Simulation summary

1. Li7NbO6 (R3): r2SCANh volume 9.1 Å³/atom
2. Ba2CF2N2 (Cmce): r²SCAN volume 17.8 Å³/atom
3. As3GeInZn (C222): r²SCAN volume 24.4 Å³/atom
4. TaFeGe (Pnma): r²SCAN volume 14.5 Å³/atom
5. Cd5TeS4 (I-4): HSE06+D3 volume 26.1 Å³/atom
6. Ba2CaP2 (P21/c): HSE volume 33.5 Å³/atom
7. CEr2S (R-3m): r2SCAN+rVV10 volume 18.0 Å³/atom
8. Bi3Cd4Rb (P4/mmm): r²SCAN volume 33.3 Å³/atom
9. MgPd12Zr3 (P4/mmm): r²SCAN volume 15.8 Å³/atom
10. Bi3Se2S2 (C2/m): r2SCAN+rVV10 volume 29.4 Å³/atom
11. Cd3ZnSe4 (P-43m): r²SCAN volume 27.2 Å³/atom
12. antiperovskite Er3InN: r²SCAN volume 21.2 Å³/atom; vs measured: volume = 21.25 Å³/atom (diffraction)
13. Ba2O24Ti11 (P1): r2SCAN+rVV10 volume 12.0 Å³/atom
14. Li2WS4 (P-42m): vdW-DF-cx volume 27.0 Å³/atom
15. BaSrHfNbO6 (F-43m): r²SCAN volume 13.9 Å³/atom
16. CN4Si2 (Pba2): r2SCAN+rVV10 volume 12.7 Å³/atom
17. Fe4O5 (Cmcm): r2SCAN+U volume 10.0 Å³/atom; vs measured: volume = 9.94 Å³/atom (diffraction)
18. face-centered cubic Au: revTPSS volume 17.0 Å³/atom; vs measured: volume = 16.88 Å³/atom (293 K, diffraction)
19. Cu2ScSe3 (C2/m): r²SCAN volume 21.0 Å³/atom
20. NaO12Ru2V3 (P-1): r2SCAN+U volume 13.3 Å³/atom
21. Ge7InZr4 (I-4m2): r²SCAN volume 18.7 Å³/atom
22. FKNb2O6Sr (Immm): r²SCAN volume 15.1 Å³/atom; vs measured: volume = 15.00 Å³/atom (298 K, diffraction)
23. La3MgN (Pm-3m): r²SCAN volume 27.8 Å³/atom
24. LiSbS (P4/nmm): HSE06+D3 volume 21.3 Å³/atom